Calculated properties

Within HSE06, 4H-carborundum (P63mc, #186) is found to have a calculated Eg^dir of 4.37 eV and a calculated band-gap energy (incl. SOC) of 3.13 eV. In experiments on it, the band gap is 3.26 eV (4H polytype). In experiments on SiC (cubic, F-43m), the smallest direct gap is 6.0 eV (300 K).

Na3Ag3CuF8 (C2/m) was studied in r2SCAN, where its calculated Eg^dir equals 1.44 eV.

Within GW (G₀W₀@r2SCAN), Ag3HfF7 (Cm) is found to have a calculated Eg^dir of 4.47 eV, a quasi-particle pole strength at the valence band top of 0.76, a quasiparticle weight at the conduction band minimum of 0.84, a calculated band-gap energy (incl. SOC) of 4.36 eV and a calculated spin-orbit-corrected direct band-gap energy of 4.39 eV.

Within HSE06, AgTaS3 (Cmcm, #63) is found to have a calculated Eg^dir of 0.81 eV, a calculated band-gap energy (incl. SOC) of 0.40 eV and a calculated spin-orbit-corrected direct band-gap energy of 0.82 eV.

Within r2SCAN+rVV10, PaNI (R-3m, #166) is found to have a calculated Eg^dir of 0.71 eV and a calculated band-gap energy (incl. SOC) of 0.54 eV.

Ce10S19 (P42/n, #86) was studied in HSE06, where its calculated Eg^dir equals 1.21 eV.

Pr2ZnPdO6 (P21/c, #14) was studied in HSE06 (remark: 4f levels left out), where its calculated Eg^dir equals 2.96 eV.

C8H14O10 (P21/c) was studied in HSE06, where its calculated Eg^dir equals 6.71 eV and its calculated band-gap energy (incl. SOC) equals 6.68 eV.

HgCd3Te4 (I-42m) was studied in HSE06, where its calculated Eg^dir equals 1.15 eV, its calculated band-gap energy (incl. SOC) equals 0.85 eV and its calculated spin-orbit-corrected direct band-gap energy equals 0.85 eV. Experimentally, Cd0.75Hg0.25Te (alloy, F-43m) has an optical gap of 1.15 eV (film, electrodeposited as x = 0.72, annealed at 300 C with Hg loss, optical absorption) and an optical gap of 1.03 eV (film, electrodeposited, annealed at 300 C, optical absorption).

Within HSE06, CsLaO2 (R-3m, #166) is found to have a calculated Eg^dir of 3.98 eV and a calculated band-gap energy (incl. SOC) of 3.91 eV.

Within HSE06, C24H18N4O6PdS2 (P-1) is found to have a calculated Eg^dir of 4.29 eV and a calculated band-gap energy (incl. SOC) of 4.28 eV.

CmHBr2 (P63/mmc) was studied in HSE06, where its calculated Eg^dir equals 4.45 eV and its calculated band-gap energy (incl. SOC) equals 4.08 eV.

Within r2SCAN+U, Ba3YFe2O9 (P3m1) is found to have a calculated Eg^dir of 0.57 eV.

NaCuCrCl6 (C2, #5) was studied in HSE06, where its calculated Eg^dir equals 2.70 eV.

Within r2SCAN+U, Ba2CuF6 (C2/m, #12) is found to have a calculated Eg^dir of 3.08 eV.

Rb6CrF12 (P-1, #2) was studied in HSE06, where its calculated Eg^dir equals 2.70 eV.